{"formula": "MgO", "sg": "Pm-3m", "case": "at 8 GPa", "xc": "MACE-MPA-0 (machine-learned potential)", "average volume per atom [Å3/atom]": 8.6, "experiment": "MgO (Fm-3m) at ambient pressure: volume = 9.34 Å³/atom (296 K, diffraction)"}
{"formula": "LaRu₁₂B₆", "sg": "No. 166", "xc": "MACE-MPA-0 (machine-learned potential)", "average volume per atom [Å3/atom]": 12.7}
{"formula": "Ni₃Ag₆In₂", "sg": "No. 12", "xc": "PBEsol", "average volume per atom [Å3/atom]": 15.5}
{"formula": "silicon dioxide", "sg": "No. 9", "case": "+1.5% equibiaxial strain in (001)", "xc": "MACE-MPA-0 (machine-learned potential)", "average volume per atom [Å3/atom]": 16.3, "experiment": "unstrained SiO2 (Cc): volume = 14.74 Å³/atom (diffraction)"}
{"formula": "chalcopyrite silver aluminum disulfide", "case": "+1% equibiaxial strain in (100)", "xc": "r2SCAN", "average volume per atom [Å3/atom]": 21.3, "experiment": "unstrained AgAlS2 (I-42d): volume = 20.80 Å³/atom (diffraction)"}
{"formula": "ordered Hf₀.₅Ti₀.₅Au", "sg": "No. 12", "case": "uniaxial [100] strain of +2.4%", "xc": "PET-OMat-S (machine-learned potential)", "average volume per atom [Å3/atom]": 18.5}
{"formula": "B₅P₂AsSb₂", "sg": "No. 1", "case": "P1 configuration, 56% heteroatomic pairs", "xc": "HSE06", "average volume per atom [Å3/atom]": 14.2}
{"formula": "SnCd₄S₃Se₂", "sg": "No. 12", "xc": "r2SCAN", "average volume per atom [Å3/atom]": 22.2}
{"formula": "ZrHfSi", "sg": "No. 139", "xc": "r2SCAN", "average volume per atom [Å3/atom]": 19.2}
{"formula": "ordered Ta₀.₇₅Nb₀.₂₅N", "sg": "No. 44", "case": "+1% equibiaxial strain in (010)", "xc": "PET-OMat-S (machine-learned potential)", "average volume per atom [Å3/atom]": 11.2}
{"formula": "Ba₂LaTaO₆", "sg": "No. 148", "case": "-0.5% equibiaxial strain in (112̄0)", "xc": "SevenNet-l3i5 (machine-learned potential)", "average volume per atom [Å3/atom]": 16.5}
{"formula": "GeBi2Se4", "sg": "R-3m", "case": "+1.6% biaxial strain in the (0001) plane", "xc": "PBEsol", "average volume per atom [Å3/atom]": 24.9}
{"formula": "LiHgPS₄", "sg": "No. 82", "xc": "PET-MAD-S 1.6+D3(BJ) (machine-learned potential)", "average volume per atom [Å3/atom]": 23.0}
{"formula": "Cs₄IrS₄", "sg": "No. 12", "case": "uniaxial [100] strain of -1.5%", "xc": "HSE06", "remark": "not the ground state", "average volume per atom [Å3/atom]": 36.6}
{"formula": "stannite Cu2ZnGeS4", "sg": "I-42m", "xc": "LAK", "average volume per atom [Å3/atom]": 19.4}
{"formula": "Cs₄Rb₂SbP", "sg": "No. 187", "xc": "HSE06", "average volume per atom [Å3/atom]": 49.3}
{"formula": "PtCo₂PdNi₄", "sg": "No. 115", "xc": "r2SCAN", "average volume per atom [Å3/atom]": 11.9}
{"formula": "Ti₂Se", "sg": "No. 194", "xc": "r2SCAN+SOC", "average volume per atom [Å3/atom]": 17.5, "experiment": "Ti2Se (Pnnm): volume = 16.46 Å³/atom (diffraction)"}
{"formula": "KGaTe₂", "sg": "No. 122", "xc": "MS0", "average volume per atom [Å3/atom]": 37.2}
{"formula": "MgY₃Ga₂", "sg": "No. 123", "xc": "HSE06", "average volume per atom [Å3/atom]": 24.1}
{"formula": "Ca₂Sn₄BiSb₃", "sg": "No. 6", "case": "P = 2 GPa", "xc": "PBEsol", "average volume per atom [Å3/atom]": 26.2}
{"formula": "Pt₅Ni₄Co", "sg": "No. 123", "xc": "PBEsol", "average volume per atom [Å3/atom]": 12.8}
{"formula": "CrPt₆As", "sg": "No. 123", "xc": "PET-OMat-S (machine-learned potential)", "average volume per atom [Å3/atom]": 15.5}
{"formula": "NiAs-type niobium(II) sulfide", "case": "P = 7.5 GPa", "xc": "HSE12s", "average volume per atom [Å3/atom]": 14.7, "experiment": "NbS (P63/mmc) at ambient pressure: volume = 15.42 Å³/atom (diffraction)"}